Calculated properties

PET-MAD-S 1.6 (machine-learned potential) run on Hf2Ti3MoN6 (space group P-3m1) finished: Hill shear modulus = 126.4 GPa, Young's modulus (Voigt–Reuss–Hill average) = 323.2 GPa, elastic tensor component C11 = 383.1 GPa, elastic tensor component C12 = 133.5 GPa, elastic tensor component C13 = 195.4 GPa, elastic tensor component C33 = 384.0 GPa
PET-OMat-S+D3(BJ) (machine-learned potential) run on SrMg5Bi4 (space group #164) finished: Hill shear modulus = 17.39 GPa, Young's modulus (Voigt–Reuss–Hill average) = 45.48 GPa, elastic tensor component C11 = 61.18 GPa, elastic tensor component C12 = 34.51 GPa, elastic tensor component C13 = 24.95 GPa, elastic tensor component C33 = 63.77 GPa
PET-MAD-S 1.6 (machine-learned potential) run on Ag2CaSnCl6 (space group R3) finished: Hill shear modulus = 6.75 GPa, Young's modulus (Voigt–Reuss–Hill average) = 18.98 GPa, elastic tensor component C11 = 43.74 GPa, elastic tensor component C12 = 31.24 GPa, elastic tensor component C13 = 29.60 GPa, elastic tensor component C33 = 38.01 GPa
PET-OMat-S (machine-learned potential) run on Ru2Rh4InGa5 (space group #139) finished: Hill shear modulus = 71.24 GPa, Young's modulus (Voigt–Reuss–Hill average) = 188.4 GPa, highest Γ-point phonon frequency of the simulation cell = 234.4 1/cm, ΔE_mix vs. P4/mmm RuRh2Ga3 and P4/mmm RuRh2In3 = 19.58 meV per atom, Poisson's ratio ν_H in the Hill approximation = 0.322, polycrystalline P-wave velocity = 5.134 km s⁻¹
MACE-MPA-0 (machine-learned potential) run on Zn4Al3GaP4O4 (space group #1) finished: Hill shear modulus = 35.14 GPa, Young's modulus (Voigt–Reuss–Hill average) = 94.37 GPa, highest Γ-point phonon frequency of the simulation cell = 594.0 1/cm, ΔE_mix vs. Pca21 ZnGaPO and Pca21 ZnAlPO = 1.390 meV per atom, Poisson's ratio ν_H in the Hill approximation = 0.343, polycrystalline P-wave velocity = 6.099 km s⁻¹
PET-OMat-S (machine-learned potential) run on AuFe2Zn (space group #123) finished: Hill shear modulus = 49.73 GPa, Young's modulus (Voigt–Reuss–Hill average) = 132.6 GPa, elastic tensor component C11 = 167.1 GPa, elastic tensor component C12 = 119.1 GPa, elastic tensor component C13 = 115.6 GPa, elastic tensor component C33 = 160.8 GPa
rigid-ion Morse (force field) run on Sr3Ti2ZrO9 (space group #164) finished: Hill shear modulus = 92.40 GPa, Young's modulus (Voigt–Reuss–Hill average) = 234.7 GPa, elastic tensor component C11 = 297.7 GPa, elastic tensor component C12 = 110.1 GPa, elastic tensor component C13 = 102.3 GPa, elastic tensor component C33 = 307.2 GPa
PET-OMAD-S (machine-learned potential) run on Na2InGaS4 (space group #82) finished: Hill shear modulus = 8.78 GPa, Young's modulus (Voigt–Reuss–Hill average) = 24.09 GPa, elastic tensor component C11 = 64.74 GPa, elastic tensor component C12 = 27.89 GPa, elastic tensor component C13 = 30.81 GPa, elastic tensor component C33 = 26.72 GPa
PET-MAD-S 1.6 (machine-learned potential) run on V3SnN (space group #221) finished: Hill shear modulus = 59.59 GPa, Young's modulus (Voigt–Reuss–Hill average) = 162.5 GPa, elastic tensor component C11 = 273.7 GPa, elastic tensor component C12 = 161.0 GPa, elastic tensor component C44 = 61.85 GPa, Poisson's ratio ν_H in the Hill approximation = 0.364
PET-OMat-S+D3(BJ) (machine-learned potential) run on Sc5InAlN7 (space group #160) finished: Hill shear modulus = 132.7 GPa, Young's modulus (Voigt–Reuss–Hill average) = 327.1 GPa, elastic tensor component C11 = 397.3 GPa, elastic tensor component C12 = 116.2 GPa, elastic tensor component C13 = 98.71 GPa, elastic tensor component C33 = 411.7 GPa
PET-OMat-S (machine-learned potential) run on HfTaCSb (space group #187) finished: Hill shear modulus = 74.76 GPa, Young's modulus (Voigt–Reuss–Hill average) = 193.6 GPa, elastic tensor component C11 = 233.4 GPa, elastic tensor component C12 = 102.4 GPa, elastic tensor component C13 = 123.4 GPa, elastic tensor component C33 = 253.3 GPa
SevenNet-l3i5 (machine-learned potential) run on Sr2CrO2Cl2 (space group #139) (remark: not the ground state) finished: Hill shear modulus = 31.26 GPa, Young's modulus (Voigt–Reuss–Hill average) = 80.34 GPa, elastic tensor component C11 = 158.6 GPa, elastic tensor component C12 = 75.37 GPa, elastic tensor component C13 = 32.25 GPa, elastic tensor component C33 = 57.69 GPa
PET-OMAD-S+D3(BJ) (machine-learned potential) run on SrY2O4 (space group #63) finished: Hill shear modulus = 63.84 GPa, Young's modulus (Voigt–Reuss–Hill average) = 164.4 GPa, Poisson's ratio ν_H in the Hill approximation = 0.288, polycrystalline P-wave velocity = 6.251 km s⁻¹, shear sound speed (polycrystalline) = 3.411 km s⁻¹, elastic-constant Debye temperature T_D = 467.2 K [lab value: SrY2O4 (Pnma): shear modulus 64 GPa (polycrystal, 99% dense, ultrasonic pulse-echo), longitudinal speed of sound 6.175 km/s (polycrystal, 99% dense, ultrasonic pulse-echo), transverse speed of sound 3.479 km/s (polycrystal, 99% dense, ultrasonic pulse-echo), Debye temperature 471 K (polycrystal, 99% dense, from elastic constants, from ultrasonic speeds of sound); SrY2O4 (orthorhombic, Pnma): Young's modulus 162 GPa]
DFT-LDA run on NaK2F3 (space group #139) finished: Hill shear modulus = 25.29 GPa, Young's modulus (Voigt–Reuss–Hill average) = 64.78 GPa, elastic tensor component C11 = 81.17 GPa, elastic tensor component C12 = 47.52 GPa, elastic tensor component C13 = 18.31 GPa
PET-OMat-S (machine-learned potential) run on NbRu2 (space group #71) finished: Hill shear modulus = 96.48 GPa, Young's modulus (Voigt–Reuss–Hill average) = 254.1 GPa, Poisson's ratio ν_H in the Hill approximation = 0.317, polycrystalline P-wave velocity = 5.826 km s⁻¹, shear sound speed (polycrystalline) = 3.017 km s⁻¹, elastic-constant Debye temperature T_D = 404.1 K
SevenNet-l3i5 (machine-learned potential) run on SrMgAsO4F (space group #15) finished: Hill shear modulus = 36.07 GPa, Young's modulus (Voigt–Reuss–Hill average) = 93.41 GPa, Poisson's ratio ν_H in the Hill approximation = 0.295, polycrystalline P-wave velocity = 5.486 km s⁻¹, shear sound speed (polycrystalline) = 2.959 km s⁻¹, elastic-constant Debye temperature T_D = 412.0 K